Computed values

Within SevenNet-l3i5+D3(BJ) (machine-learned potential), cubic KCdF3 (at 6 GPa) is found to have a volume of 16 Å³/atom. When KCdF3 (Pnma) at ambient pressure is measured, the volume is 16.13 Å³/atom (diffraction).

Within PET-OMat-S (machine-learned potential), Cu2Br3 (space group R-3c) is found to have an energy of formation of -0.4 eV/atom.